Task: estimate the Boltzmann equation in r2SCAN result for cubic CaMg3O4 (Pm-3m).
Answer: share of the lattice thermal conductivity that is tunnelling between modes in r2SCAN at 300 K 5.32 %, ratio of the best direction's lattice thermal conductivity to the worst's at 300 K by the Boltzmann equation in r2SCAN 1.00, lattice thermal conductivity in its worst direction at 300 K by the Boltzmann equation in r2SCAN 13.44 W/(m K), mean width of the phonons, as a share of their frequency, in r2SCAN at 300 K 3.8 % and mean lattice thermal conductivity at 300 K by the Boltzmann equation in r2SCAN 13.44 W/(m K)

Task: estimate the DFT-HSE06 result for CuHg2GaS4 (I-42m).
Answer: calculated band gap 1.06 eV

Task: estimate the DFT-r2SCAN result for tetragonal Al2MoO6 (P42/mnm).
Answer: volume 9.6 Å³/atom

Task: estimate the DFT-r2SCAN result for hexagonal InAlO3 (P63/mmc).
Answer: electronic permittivity by r2SCAN 3.63

Task: estimate the DFT-r2SCAN result for rutile GeO2 (P42/mnm).
Answer: static permittivity 13.0
In experiments on it, the static permittivity is 14.5 (single crystal, in the basal plane, infrared reflectance).

Task: estimate the Boltzmann equation in r2SCAN, with Ba's mass set to 300 result for Ba2Y2O5 (Pbam) (temperature: 300, mass of: Ba, mass: 300.0).
Answer: mean lattice thermal conductivity at 300 K by the Boltzmann equation in r2SCAN, with one element's mass changed 2.54 W/(m K), lattice thermal conductivity in its best direction at 300 K by the Boltzmann equation in r2SCAN, with one element's mass changed 2.72 W/(m K), lattice thermal conductivity in its worst direction at 300 K by the Boltzmann equation in r2SCAN, with one element's mass changed 2.23 W/(m K), ratio of the best direction's lattice thermal conductivity to the worst's at 300 K by the Boltzmann equation in r2SCAN, with one element's mass changed 1.22, mean lattice thermal conductivity with one isotope of each element at 300 K by the Boltzmann equation in r2SCAN, with one element's mass changed 2.54 W/(m K) and mean width of the phonons, as a share of their frequency, at 300 K by the Boltzmann equation in r2SCAN, with one element's mass changed 4.02 %

Q: What does GW (G0W0 from r2SCAN) give for tetragonal Rb2CdSiSe4 (I-42m) (start: r²SCAN)?
A: The calculated band gap is 4.11 eV.

Task: estimate the DFT-r2SCAN result for orthorhombic Nd2Cu2Hg (Cmmm).
Answer: volume 22.6 Å³/atom

Task: estimate the DFT-r2SCAN result for tetragonal Rb2HgSnTe4 (I-42m).
Answer: lattice thermal conductivity in its best direction at 300 K by the Boltzmann equation in r2SCAN 0.84 W/(m K)

Task: estimate the Slack's formula on r2SCAN's elastic constants result for orthorhombic K2S3 (Cmc21).
Answer: lattice thermal conductivity at 300 K by Slack's formula 1.46 W/(m K)

Q: What does DFT-r2SCAN give for the tetragonal ZnInGaSe4 (1 0 3) surface (I-4)?
A: The surface energy is 0.52 J/m2.

Task: estimate the DFT-HSE06 result for monoclinic BaBi2O4 (C2/m).
Answer: calculated band gap 3.72 eV

Task: estimate the DFT-HSE06 result for brownmillerite Sr2ScGaO5.
Answer: calculated least direct gap 4.53 eV, density 4.82 g/cm³ and energy above competing phases -26 meV/atom

Task: estimate the DFT-r2SCAN result for monoclinic Sc2Zr3Ge4 (P21/c).
Answer: bulk modulus 112 GPa

Task: estimate the r2SCAN+D4 result for tetragonal HfAg3 (P4/nmm).
Answer: energy of formation -0.01 eV/atom

Q: What does DFT-HSE06 give for tetragonal SrCuSF (P4/nmm)?
A: The calculated least direct gap is 2.92 eV.
Experimentally, it has a band gap of 3.1 eV.

Q: What does Boltzmann equation in r2SCAN+U give for YCr(BO3)2 (R-3) (remark: without scattering by spins)?
A: The ratio of the best direction's lattice thermal conductivity to the worst's at 300 K by the Boltzmann equation in r2SCAN+U is 1.21, the lattice thermal conductivity in r2SCAN+U at 300 K in the worst direction is 10.7 W/(m K) and the mean lattice thermal conductivity at 300 K by the Boltzmann equation in r2SCAN+U is 12.19 W/(m K).

Q: What does r2SCAN with the coupling to phonons give for hexagonal Ti4GeN3 (P63/mmc)?
A: The Sommerfeld coefficient γ in r2SCAN, with any correction for spin-orbit coupling is 12.43 mJ/(mol K²).

Q: What does DFT-r2SCAN give for the rhombohedral Pd3Te8 (11-20) surface (R-3)?
A: The work function is 4.79 eV.

Task: estimate the DFT-HSE06 result for trigonal Al2WO6 (P-31m).
Answer: volume 9.2 Å³/atom

Task: estimate the phonons alone in r2SCAN, at 300 K result for AlB2-type NbB2 (P6/mmm) (spin-orbit: if heavy).
Answer: phonon-limited resistivity at 300 K 9.96 μΩ cm and mean free path of electrons at 300 K in r2SCAN, with any correction for spin-orbit coupling 6.6 nm
In the lab, it shows a resistivity of 12 μΩ cm (C32, hexagonal).

Task: estimate the anisotropic Eliashberg theory in r2SCAN result for monoclinic Tb5AsSe5 (C2/m).
Answer: superconducting temperature by anisotropic Eliashberg theory in r2SCAN, with any correction for spin-orbit coupling 0.0 K

Task: estimate the r2SCAN+rVV10 result for monoclinic Be2Sn2As3P (C2).
Answer: lattice thermal conductivity along a at 300 K by the Boltzmann equation in r2SCAN 24.06 W/(m K), lattice thermal conductivity along b at 300 K by the Boltzmann equation in r2SCAN 25.45 W/(m K), lattice thermal conductivity along c at 300 K by the Boltzmann equation in r2SCAN 25.26 W/(m K), free path beyond which half of the heat is carried at 300 K by the Boltzmann equation in r2SCAN 376.7 nm, mean lattice thermal conductivity with one isotope of each element at 300 K by the Boltzmann equation in r2SCAN 26.49 W/(m K) and share of the heat-carrying phonons' scattering that is by four-phonon collisions at 300 K by the Boltzmann equation in r2SCAN 6.0 %

Q: What does the Boltzmann equation for a metal (on r2SCAN's electron-phonon coupling, with PBEsol's spin-orbit correction) give for orthorhombic Zr2PtSi2 (Immm)?
A: The mean free path of electrons at 300 K in r2SCAN, with any correction for spin-orbit coupling is 6.5 nm, the phonon-limited resistivity at 300 K is 23.44 μΩ cm, the resistivity at 300 K of a square wire 8 nm wide in r2SCAN, with any correction for spin-orbit coupling is 30.1 μΩ cm, the Drude lifetime of the electrons at 300 K in r2SCAN, with any correction for spin-orbit coupling is 12.4 fs, the ratio of the highest to the lowest resistivity by direction in r2SCAN, with any correction for spin-orbit coupling is 2.00 and the phonon-limited resistivity at 300 K along the best direction in r2SCAN, with any correction for spin-orbit coupling is 17.86 μΩ cm.